GeS2 (P3121) (-1.5% biaxial strain in the (0001) plane) was studied in DFT-HSE06, where its volume equals 23.0 Å³/atom. When unstrained GeS2 (I-42d) is measured, the volume is 22.88 Å³/atom (diffraction).
InAl5PAs5 (Pmm2) (at 4 GPa) was studied in DFT-PBEsol, where its volume equals 22.2 Å³/atom.
PbO (Fm-3m) was studied in DFT (LDA), where its volume equals 16.8 Å³/atom. In experiments on PbO (P4/nmm), the volume is 19.65 Å³/atom (30 K, diffraction).
Mg2AlGaAs2O2 (Pc) was studied in DFT-PBEsol, where its volume equals 16.7 Å³/atom.
Ba3HfZrTiO9 (P3m1) (+1% biaxial strain in the (0001) plane) was studied in vdW-DF2, where its volume equals 15.1 Å³/atom.
Within MACE-MPA-0 (machine-learned potential), Y2ZnIn (P4/mmm) (+1.2% uniaxial strain along [001]) is found to have a volume of 24.9 Å³/atom.
Within vdW-DF2, Sc3HfZr2Ru6 (Immm) is found to have a volume of 18.0 Å³/atom.
Be2CdZn2S5 (R3m) was studied in MACE-MPA-0 (machine-learned potential), where its volume equals 18.9 Å³/atom.
Within vdW-DF2, WNi (Pmma) is found to have a volume of 14.3 Å³/atom.
PdAg3 (P63/mmc) was studied in DFT (LDA), where its volume equals 15.5 Å³/atom.
Within SCAN+rVV10, BeCdO2 (I-42d) (-1% uniaxial strain along [100]) is found to have a volume of 10.3 Å³/atom.
Within r2SCAN+SOC, TiMoZn4 (P4/mmm) is found to have a volume of 14.4 Å³/atom.
FeS (P63/mmc) was studied in AM05, where its volume equals 11.7 Å³/atom. In the lab, FeS (P-62c) shows a volume of 15.08 Å³/atom (294 K, diffraction).
ZrNiCuAl (F-43m) was studied in DFT-PBEsol, where its volume equals 14.3 Å³/atom.
AlGa7N8 (P3m1) was studied in PET-OMat-S (machine-learned potential), where its volume equals 11.6 Å³/atom.
Sc2HfRh2 (P-3m1) was studied in DFT (LDA), where its volume equals 18.7 Å³/atom.
A15 Mo3Sn (Pm-3n) (-1.6% biaxial strain in the (110) plane) was studied in r2SCAN+SOC, where its volume equals 16.2 Å³/atom.
Within DFT (LDA), Cs2Pb2I2Cl3Br (Amm2) is found to have a volume of 36.6 Å³/atom.
Pb4SnTe5 (Immm) was studied in r2SCAN0+SOC, where its volume equals 33.8 Å³/atom.
FePt2Ni (P4/mmm) was studied in TM, where its volume equals 13.3 Å³/atom.
rock salt MgS (Fm-3m) was studied in r2SCAN+D4, where its volume equals 17.3 Å³/atom. Measurements on MgS (Fm-3m) find a volume of 17.61 Å³/atom (diffraction).
Within DFT-r2SCAN, Co4GaSn3 (Pmmm) is found to have a volume of 14.4 Å³/atom.
Within DFT (LDA), SrCuGe (P63/mmc) is found to have a volume of 22.1 Å³/atom.
Within DFT-HSE06, SrMgIn2Zn2 (P-3m1) is found to have a volume of 24.3 Å³/atom.